HISS predicts that V3Mo3Al2C4 (vanadium molybdenum aluminum carbide) (space group No. 164) (at the lattice parameters of Ta3Mo3Al2C4) has a near-Fermi-level density of states (DOS, window half-width ≈ 0.4 eV) of 0.531 states/eV per atom.
In the lab, unstrained SZn (4-layer polytype, P63mc) shows a volume of 19.81 Å³/atom (diffraction). DFT (LDA) gives 4H-SZn ([11-20] axis strained uniaxially by -1%) a V/N of 18.6 Å^3/atom.
DFT-PBEsol gives Li9NSe3 (space group No. 221) a bulk modulus B of 44 GPa.
WC gives CSi3 (space group No. 156) (at p = 10 GPa) a V/N of 13.3 Å^3/atom.